Calculated properties

According to GGA-PBEsol, ordered Cd0.5Hg0.25Zn0.25Te (P3m1, no. 156) (P3m1 order with 20% unlike pairs) has a volume of 32.7 Å³/atom. At the SevenNet-l3i5 (machine-learned potential) level, SrHfCu10 (P6/mmm, no. 191) (+0.75% biaxial strain in the (10-10) plane) shows a volume of 14.9 Å³/atom. At the GFN1-xTB (tight binding) level, CoNi4Si10 (R-3m, no. 166) (-0.75% uniaxial strain along [0001]) shows a volume of 14.6 Å³/atom. At the PET-OMAD-S (machine-learned potential) level, Y2Sc2InN5 (R3m, no. 160) shows a volume of 12.7 Å³/atom. At the r²SCAN level, SnZnO2 (R3m, no. 160) shows a volume of 14.9 Å³/atom. At the PET-OMat-S (machine-learned potential) level, RuCo2Si6 (P-3m1, no. 164) shows a volume of 13.6 Å³/atom. According to GGA-PBE, CaSrHf2O6 (Pmm2) has a volume of 14.3 Å³/atom. According to GGA-PBEsol, Sr2HfTiO6 (I4/m) has a volume of 12.6 Å³/atom. According to GGA-PBE, Tl3VSe4 (I-43m, no. 217) has a volume of 30.9 Å³/atom. At the SevenNet-l3i5 (machine-learned potential) level, Hf2TaGeO8 (Pmm2, no. 25) shows a volume of 11.3 Å³/atom. According to r²SCAN, BaPbTi2O6 (P4mm) has a volume of 12.7 Å³/atom. When La2O3 (Ia-3) is measured, the volume is 18.62 Å³/atom (diffraction). At the revPBE level, hexagonal La2O3 shows a volume of 17.0 Å³/atom. When PtAs2 (Pa-3) is measured, the volume is 17.70 Å³/atom (diffraction). According to r2SCAN+rVV10, PtAs2 (P-3m1, no. 164) has a volume of 18.3 Å³/atom. At the CHGNet 0.3.0 (machine-learned potential) level, ordered Sn0.125Si0.875 (Amm2, no. 38) (+2% biaxial strain in the (001) plane) shows a volume of 22.5 Å³/atom. According to PET-OMAD-S (machine-learned potential), ordered Ta0.5Nb0.5C (P-6, no. 174) has a volume of 12.0 Å³/atom. Experimentally, AgCl (Fm-3m) has a volume of 21.33 Å³/atom (diffraction). According to MACE-MPA-0 (machine-learned potential), NaCl-type AgCl has a volume of 22.3 Å³/atom. Experimentally, MgF2 (P42/mnm) has a volume of 10.87 Å³/atom (diffraction). According to r²SCAN, fluorite MgF2 (Fm-3m) has a volume of 9.9 Å³/atom. According to LDA, MgZnCu (Imma) has a volume of 14.0 Å³/atom. At the MACE-MPA-0 (machine-learned potential) level, NbVN2 (P-6m2, no. 187) shows a volume of 9.9 Å³/atom. According to PET-MAD-S 1.6 (machine-learned potential), InGa2N2As (P3m1, no. 156) (-2% biaxial strain in the (11-20) plane) has a volume of 15.9 Å³/atom. According to PET-OMat-S (machine-learned potential), AgH2N (I-4, no. 82) (at 2 GPa) has a volume of 10.7 Å³/atom. According to LDA, ordered Mg0.75Zn0.25O (C2/c, no. 15) has a volume of 9.2 Å³/atom. According to GGA-PBEsol, Ga2AlP2Sb (Imm2, no. 44) (-2.25% biaxial strain in the (001) plane) has a volume of 22.3 Å³/atom. At the PET-OMAD-S (machine-learned potential) level, CSi3 (P3m1, no. 156) shows a volume of 14.5 Å³/atom. According to GGA-PBEsol, ordered Mg0.5Zn0.5Ga0.5Al1.5O4 (R3m, no. 160) (-0.8% biaxial strain in the (0001) plane) has a volume of 9.6 Å³/atom. At the MACE-MPA-0 (machine-learned potential) level, Zr3Si3N8 (P-6, no. 174) shows a volume of 13.5 Å³/atom. At the revPBE level, Li2GeWO6 (P4/m, no. 83) shows a volume of 10.7 Å³/atom. At the MACE-MPA-0 (machine-learned potential) level, Lu2ScAlO6 (R-3) (R-3 order with 64% unlike pairs) shows a volume of 11.8 Å³/atom. According to PET-OMat-S (machine-learned potential), CrNiSe2 (P-3m1, no. 164) has a volume of 16.7 Å³/atom. According to rVV10, MgHfO3 (I4/mcm, no. 140) has a volume of 12.5 Å³/atom. At the PET-MAD-S 1.6+D3(BJ) (machine-learned potential) level, ordered In0.5Ga0.5P0.5As0.5 (Pmn21, no. 31) (+2% biaxial strain in the (001) plane) shows a volume of 24.3 Å³/atom. At the GGA-PBEsol level, CsPbBr2I (P4/mmm, no. 123) (+0.8% uniaxial strain along [110]) shows a volume of 43.6 Å³/atom.